Simulation summary

According to r2SCAN, iridium copper silicide (IrCuSi) [Pnma, No. 62] has a mass per unit volume of 11.46 g/cm^3, a cohesion energy of 5.62 eV/atom and a DOS at the Fermi level of 0.179 per eV per atom.

At the G₀W₀@r²SCAN, before the exciton level, CsGaSe2-mC16 [C2/c] shows a calculated fundamental gap from G0W0 without electron–hole interaction of 4.35 eV.

At the r²SCAN+U level, barium molybdenum oxide (Ba3Mo2O6) [I4/mmm, No. 139] shows a mass per unit volume of 6.47 g/cm^3, an energy above the convex hull of competing phases of 125 meV per atom and a DOS at the Fermi level of 0.24 per eV per atom.

According to r2SCAN, KCuF4 [C2/m] has a formation energy per atom of -2.14 eV/atom.

According to HSE06, BKO2 [I-42d, No. 122] has a volume of 10.0 Å3/atom. Experiment gives BKO2 (R-3c) a volume of 14.37 Å³/atom (diffraction).

According to r²SCAN+U, Li3Ni2NbO6 [C2/m] has a net magnetization of 0.00 μB/atom.

According to HSE06+D3, PtBrCl [P21/c] has a net magnetization of 0.00 μB/atom.

According to r2SCAN, black As has a net magnetization of 0.00 μB/atom.

At the r2SCAN level, LuCuSe2 [P3m1] shows a formation energy per atom of -1.35 eV/atom.

At the r2SCAN level, Li2NiGa4 intermetallic [P4/mmm, No. 123] shows a net magnetization of 0.00 μB/atom.

According to r²SCAN+D4, PNH3Cl3 [P1] (no spin) has a volume of 16.9 Å3/atom.

According to r2SCAN, YHfCu2In intermetallic [P42/mnm, No. 136] has a net magnetization of 0.00 μB/atom.

According to r²SCAN+U, Sr3Ni2O6 [C2/m] has a volume of 13.2 Å3/atom.

At the r2SCAN level, CoBe4Ga intermetallic [F-43m, No. 216] shows a volume of 8.8 Å3/atom.

At the HSE06 level, yttrium aluminum fluoride (YAlF6) [Imma, No. 74] shows a calculated bandgap energy of 9.51 eV.

At the GW (G₀W₀@r²SCAN) level, francium aluminum chloride (Fr3AlCl6) [P42/m, No. 84] (start: r²SCAN) shows a calculated bandgap energy of 7.34 eV.

At the r2SCAN level, strontium thorium ruthenium oxide (Sr4ThRu3O12) [P21/c, No. 14] shows a maximum atomic magnetic moment μ_max of 1.13 μB, a μ_0M_s of 0.26 T and an energy gain of the FM state over the most stable alternative spin configuration of 32 meV per magnetic atom.

According to r²SCAN+U, iron vanadium fluoride (FeVF4) [Cmmm, No. 65] has a net magnetization of 0.17 μB/atom.

At the r2SCAN level, MnNi6Ge [Fm-3m] shows a mass per unit volume of 8.96 g/cm^3, an energy above the convex hull of competing phases of 26 meV per atom, a cohesion energy of 4.58 eV/atom and a DOS at the Fermi level of 0.53 per eV per atom.

At the r2SCAN level, sodium lithium vanadium oxide (NaLiV2O6) [C2, No. 5] (spin polarization neglected) shows a calculated bandgap energy of 3.48 eV.

According to r2SCAN, Ac2AgIn intermetallic [Fm-3m, No. 225] has a shear elastic modulus of 18 GPa and a tensile modulus of 48 GPa.

At the r2SCAN level, Mn4Ni3Pt intermetallic [P4/mmm, No. 123] shows a mass per unit volume of 9.39 g/cm^3, an energy above the convex hull of competing phases of 33 meV per atom, a cohesion energy of 4.44 eV/atom and a DOS at the Fermi level of 0.32 per eV per atom.

According to r2SCAN, NaCuVF6 [Pc] has a volume of 13.0 Å3/atom.

At the the learned potential PET-MAD (on structures that it relaxed and DFT didn't) level, lithium magnesium rhodium chloride (LiMgRhCl6) [P2/c, No. 13] (ion: Li, by: vacancy) shows a vacancy-mediated Li migration barrier (MLIP) of 0.33 eV.

At the r2SCAN level, scandium chromium carbide (Sc3CrC4) [Immm, No. 71] shows a volume of 11.5 Å3/atom.

At the r2SCAN level, Nb3PS3 [P63/m, No. 176] shows a volume of 19.6 Å3/atom.

According to r2SCAN, lithium lead lutetium oxide (LiPbLuO4) [Imma, No. 74] has a volume of 14.2 Å3/atom.

According to r2SCAN, Fe8CH [Immm, No. 71] has a volume of 10.3 Å3/atom.

According to PBE, Na5Hg3 intermetallic [C2/m, No. 12] has a net magnetization of 0.00 μB/atom.

At the r2SCAN level, potassium palladium carbide (K2PdC2) [P63/mmc, No. 194] shows a volume of 23.7 Å3/atom.

At the r²SCAN+rVV10 level, CaBi2IBr3 [P21/m] shows a net magnetization of 0.00 μB/atom.

According to r2SCAN, cesium bismuth fluoride (Cs3BiF6) [P42/m, No. 84] has a volume of 28.8 Å3/atom.